Computed values

HgZnSSe [R3m] was studied in r2SCAN meta-GGA, where its cell volume per atom equals 24.3 Å^3/atom.
Within r2SCAN meta-GGA, double perovskite Sr$_2$AlTaO$_6$ is found to have a cell volume per atom of 11.8 Å^3/atom.
Within rigid-ion Morse (force field), 3R-CuAlO$_2$ is found to have a cell volume per atom of 9.8 Å^3/atom. In the lab, it shows a volume of 10.04 Å³/atom (diffraction).
YCo$_2$GeAs [No. 42] was studied in DFT (PBEsol), where its cell volume per atom equals 15.3 Å^3/atom.
Within DFT (PBEsol), B2 YAl is found to have a cell volume per atom of 22.6 Å^3/atom.
Within HSE03, Nb2GeC MAX phase [P63/mmc] is found to have a cell volume per atom of 14.2 Å^3/atom.
CaZrBi$_2$ [No. 166] was studied in r2SCAN meta-GGA, where its cell volume per atom equals 30.0 Å^3/atom.
Within SevenNet-l3i5 (machine-learned potential), La$_2$PTe [No. 166] is found to have a cell volume per atom of 31.0 Å^3/atom.
Heusler MnPd$_2$Ge was studied in optB86b-vdW, where its cell volume per atom equals 14.7 Å^3/atom.
SrRuIrAs$_2$ [No. 119] was studied in HSE06 hybrid DFT, where its cell volume per atom equals 19.9 Å^3/atom.
Within SevenNet-l3i5 (machine-learned potential), YBO2Se [Cmc21] is found to have a cell volume per atom of 20.1 Å^3/atom.
Within OFR2, Ni4AgAl5 [P4/mmm] is found to have a cell volume per atom of 12.5 Å^3/atom.
open-framework Si (Si24) [No. 63] (-0.8% [010] uniaxial strain) was studied in SevenNet-l3i5 (machine-learned potential), where its cell volume per atom equals 21.9 Å^3/atom. Experiment gives unstrained Si (Fd-3m) a volume of 20.02 Å³/atom (300 K, diffraction).
Within PET-OMat-S (machine-learned potential), Sr$_2$In$_2$PAs [No. 187] is found to have a cell volume per atom of 29.4 Å^3/atom.
LiCu$_3$ [No. 221] was studied in r2SCAN meta-GGA, where its cell volume per atom equals 11.5 Å^3/atom.
Within MACE-MPA-0 (machine-learned potential), GeSb$_3$ [No. 166] is found to have a cell volume per atom of 30.0 Å^3/atom.
SrRh3Sn2 [P6mm] was studied in PET-OMat-S (machine-learned potential), where its cell volume per atom equals 21.0 Å^3/atom.
Within revPBE0+SOC, RbNaCdSnS$_4$ [No. 82] is found to have a cell volume per atom of 29.1 Å^3/atom.
Al$_4$PNSb$_2$ [No. 115] was studied in r2SCAN meta-GGA, where its cell volume per atom equals 21.0 Å^3/atom.
Within r2SCAN+SOC, Mo$_2$SnN [No. 194] is found to have a cell volume per atom of 14.8 Å^3/atom.
VWP$_2$ [No. 164] was studied in HSEsol, where its cell volume per atom equals 13.2 Å^3/atom.
ScIn$_3$GaN$_5$ [No. 160] was studied in SOGGA, where its cell volume per atom equals 14.3 Å^3/atom.
Sc6O [P-31m] (-4.5% uniaxial strain along [0001]) was studied in HSE06 hybrid DFT, where its cell volume per atom equals 20.6 Å^3/atom.
Within DFT-LDA, CaO3 [Aea2] (+0.5% biaxial strain in the (001) plane) is found to have a cell volume per atom of 11.4 Å^3/atom.